Computed values

| crystal | symmetry | case | method | remark | result | measured |
|---|---|---|---|---|---|---|
| Co₂PtNi | Amm2 | -1.5% (100) biaxial strain | PBEsol | doubtful | total energy per atom referenced to zero strain 8.803 meV atom⁻¹; mean in-plane stress σ∥ (positive = tensile) -7.342 GPa | - |
| C6H6INO | P21 | - | HSE06+D3(BJ) | - | atomic volume 11.4 Å^3/atom | - |
| CsTcBr₆ | R3̄m | - | LDA | - | atomic volume 30.8 Å^3/atom | - |
| LiAg₂PCl₆ | R3 | -3% (0001) biaxial strain | HSE06+D3 | - | lattice constant a 6.917 Å; lattice parameter c 23.45 Å; mass per unit volume 2.390 g/cc; mean nearest-neighbour (NN) spacing 2.183 Å; distance from chlorine to the closest atom in its first coordination shell 2.020 Å; maximum first-shell bond length around chlorine 2.562 Å | - |
| Ir₂Pd₂CoNi₃Si₄ | Amm2 | - | HSE06 | - | theoretical E_gap 0.00 eV | - |
| CoNiAg₂Al₆ | Amm2 | - | PBEsol | - | atomic volume 14.2 Å^3/atom | - |
| Na₃SeO₄F | I4/mcm | - | HSE06 | - | heat of formation -1.65 eV atom⁻¹ | - |
| monoclinic Cu₂SiS₃ | Cc | - | SCAN+rVV10 | - | theoretical minimum vertical band gap 1.587 eV | band gap 2.56 eV (powder) |